ordered Ge0.125Si0.875 [Pm] | PET-OMat-S (machine-learned potential) | volume: 20.8 Å³ per atom
SrBaZr2O6 [P4/mmm], +0.75% [100] uniaxial strain | GGA-PBEsol | volume: 14.4 Å³ per atom
ordered Sn0.5Ge0.5S [R-3m] | MACE-MPA-0 (machine-learned potential) | volume: 22.6 Å³ per atom
γ-molybdenum monocarbide | GGA-PBEsol | volume: 10.1 Å³ per atom
ZrTa3Si4 [Pmm2] | LDA | volume: 15.9 Å³ per atom
GaB2P3 [Cmc2_1], +1.2% (100) biaxial strain | PBE+D3(BJ) | volume: 14.6 Å³ per atom
Pb3Zr2Te7 [I4/mmm] | GGA-PBE | volume: 34.9 Å³ per atom
omega-phase titanium | PET-OMAD-S (machine-learned potential) | volume: 16.5 Å³ per atom; vs experiment: Ti (P63/mmc): volume = 17.64 Å³/atom (diffraction)
CoPdFe [I4mm] | GGA-PBE | volume: 13.0 Å³ per atom
SnSi5Ge6 [Cm] | PET-OMAD-S (machine-learned potential) | volume: 22.3 Å³ per atom
hexagonal nickel selenide [P6_3/mmc] | r²SCAN | volume: 15.2 Å³ per atom; vs experiment: volume = 15.51 Å³/atom (diffraction)
CaCd2ZnO4 [Amm2] | GGA-PBEsol | volume: 15.3 Å³ per atom
Pd3As [I-4], -2% biaxial strain in the (001) plane | PET-MAD-S 1.6 (machine-learned potential) | volume: 15.2 Å³ per atom
MgCd2ZnO4 [P3m1] | GGA-PBEsol | volume: 13.9 Å³ per atom
LaYO3 [P-3m1], +2.4% biaxial strain in the (0001) plane | RPBE+SOC | volume: 15.9 Å³ per atom
VNbC2 [R-3m] | SevenNet-l3i5 (machine-learned potential) | volume: 10.3 Å³ per atom
La2TaPO8 [Cm] | MACE-MPA-0 (machine-learned potential) | volume: 12.6 Å³ per atom
ordered In0.75Ga0.25Se [Pm] | PET-MAD-S 1.6+D3(BJ) (machine-learned potential) | volume: 27.9 Å³ per atom
BaGdSi4 [Immm] | GGA-PBEsol | volume: 21.8 Å³ per atom
t-zirconium dioxide, +1.5% (001) biaxial strain | rigid-ion Morse (force field) (remark: doubtful) | volume: 11.3 Å³ per atom; vs experiment: unstrained ZrO2 (P42/nmc): volume = 11.16 Å³/atom (diffraction)
ordered In0.25Ga0.75S [P3m1] | r2SCAN+rVV10 | volume: 22.7 Å³ per atom
SnSi3C4 [P-43m], -1.6% uniaxial strain along [111] | GFN1-xTB (tight binding) | volume: 11.6 Å³ per atom
ScRuZn2 [Fm-3m] | GGA-PBEsol | volume: 14.9 Å³ per atom
α-alane, -1.5% (10-10) biaxial strain | r²SCAN | volume: 8.1 Å³ per atom; vs experiment: unstrained AlH3 (Pnnm): volume = 9.52 Å³/atom (293 K, diffraction)